Calculated properties

Hf<sub>3</sub>ZrSe<sub>8</sub> [P-3m1] was studied in rVV10, where its volume per atom equals 25.9 Å3/atom. LaAuO<sub>2</sub> [P6<sub>3</sub>/mmc] was studied in GGA-PBEsol, where its volume per atom equals 18.9 Å3/atom. Al3B2As4Sb [R3m] was studied in r2SCAN meta-GGA, where its volume per atom equals 20.4 Å3/atom. Within r2SCAN meta-GGA, CsHg<sub>2</sub>GaSe<sub>4</sub> [I222] is found to have a volume per atom of 33.0 Å3/atom. TiMnRhPb [F-43m] was studied in DFT-LDA, where its volume per atom equals 14.8 Å3/atom. PdPtGe [P4/nmm] was studied in MS-PBEl, where its volume per atom equals 15.6 Å3/atom. HfTaNbIr [F-43m] was studied in r2SCAN+SOC, where its volume per atom equals 17.3 Å3/atom. NiAgCu<sub>3</sub> [Imm2] (biaxial ε<sub>∥</sub> = +3%, (001) plane) was studied in HSE06 hybrid DFT, where its volume per atom equals 13.1 Å3/atom. Within WC, WN<sub>2</sub> [P-6m2] (biaxial ε<sub>∥</sub> = +1.2%, (10-10) plane) is found to have a volume per atom of 9.7 Å3/atom. In the lab, unstrained WN2 (R-3m) shows a volume of 13.18 Å³/atom (diffraction). Sc4InC2S [P-6m2] was studied in GGA-PBEsol, where its volume per atom equals 16.6 Å3/atom. Within r2SCAN meta-GGA, LiPbTeF [P4/nmm] (at 6 GPa) is found to have a volume per atom of 19.8 Å3/atom. Within DFT-LDA, BaCaSe<sub>2</sub> [P4/mmm] is found to have a volume per atom of 30.1 Å3/atom. ScAsO4 [Cmmm] was studied in GGA-PBEsol, where its volume per atom equals 10.7 Å3/atom. Li<sub>4</sub>HgSb<sub>2</sub> [R-3m] was studied in PET-OMAD-S+D3(BJ) (machine-learned potential), where its volume per atom equals 23.1 Å3/atom. Within HSE06 hybrid DFT, AgSnSb [F-43m] (uniaxial [001] strain of +0.75%) is found to have a volume per atom of 26.3 Å3/atom. Pb<sub>2</sub>Sb<sub>2</sub>O<sub>4</sub>BrCl [Amm2] (uniaxial [001] strain of +1.6%) was studied in CHGNet 0.3.0 (machine-learned potential) (remark: doubtful: it relaxed to a cell whose proportions differ from the given one's by over 8%), where its volume per atom equals 21.4 Å3/atom. BaScAu<sub>2</sub> [P4/mmm] was studied in HSE06 hybrid DFT, where its volume per atom equals 24.7 Å3/atom. Within DFT-LDA, Cs<sub>4</sub>Zn<sub>2</sub>SnSi [Amm2] is found to have a volume per atom of 37.1 Å3/atom. Within GGA-PBEsol, SrPdF6 [Fm-3m] (+3% biaxial strain in the (001) plane) is found to have a volume per atom of 20.7 Å3/atom. Within GGA-PBEsol, Al5InAs6 [P-31m] (-3% uniaxial strain along [1-100]) is found to have a volume per atom of 18.7 Å3/atom. ZnAl<sub>2</sub>SiN<sub>4</sub> [I-42m] was studied in PBEsol+D3(BJ), where its volume per atom equals 10.2 Å3/atom. YNi2Al3 [P6/mmm] was studied in TPSS, where its volume per atom equals 15.7 Å3/atom. Within DFT-LDA, 2H β-GaSe (uniaxial [1-100] strain of +0.75%) is found to have a volume per atom of 23.7 Å3/atom. Experiment gives unstrained GaSe (P63/mmc) a volume of 24.24 Å³/atom (diffraction). Within LDA+SOC, In<sub>3</sub>AlAs<sub>4</sub> [R3m] is found to have a volume per atom of 26.0 Å3/atom.